Computed values

## Na2Ag3Cl5 (space group C2/m), -3% biaxial strain in the (100) plane
DFT-PBEsol results
volume: 20.4 Å³ per atom

## K2CO3 (space group #194), -3% uniaxial strain parallel to [0001]
DFT-PBE results
volume: 17.0 Å³ per atom
experiment: unstrained K2CO3 (P21/c): volume = 15.71 Å³/atom (diffraction)

## YbSnWO6 (space group #99), pressurized to 3 GPa
DFT (LDA) results
density of states within about 0.2 eV of the Fermi level: 0.690 states/eV per atom

## Mg2SnCdS4 (space group #123)
DFT (r2SCAN) results
remark: doubtful: it includes the strain energy of another functional's geometry
formation energy: -1.03 eV per atom

## Mn4N (space group #221)
DFT-PBE results
remark: doubtful
density of states within about 0.2 eV of the Fermi level: 0.929 states/eV per atom
spin polarisation near the Fermi level: 59.57 %
largest spin moment on one atom: 3.019 μB
experiment: ordered moment = 3.85 μB (ε, for Mn, 77 K, corner site Mn I (0,0,0), neutron diffraction)

## Cd2ZnTe3 (space group #186)
PBE+D3(BJ) results
remark: doubtful: it includes the strain energy of another functional's geometry
energy relative to the P3m1 order with 33% unlike pairs: -0.006 meV/atom

## Zr2SnGeO8 (space group #35)
DFT-PBEsol results
lowest optical phonon at the zone centre (negative if imaginary): 71.35 cm⁻¹
mean electronic relative permittivity: 4.904
long-wavelength refractive index (mean over directions): 2.215

## HfNb2TiC4 (space group C2/m)
MACE-MPA-0 (machine-learned potential) results
volume: 11.4 Å³ per atom

## Ta3Al5 (space group #47)
LAK results
density of states within about 0.2 eV of the Fermi level: 0.430 states/eV per atom

## Re2SeTe3 (space group #11)
r²SCAN+D3(BJ) results
formation energy: -0.08 eV per atom

## In3GaSe2S2 (space group #156), biaxial ε∥ = -1.2%, (0001) plane
PET-OMat-S+D3(BJ) (machine-learned potential) results
energy relative to the unstrained cell: 2.146 meV/atom
mean in-plane stress, positive in tension: -1.116 GPa

## HfZrSe4 (space group P21/m)
HSE06@PBE results
calculated band gap: 1.27 eV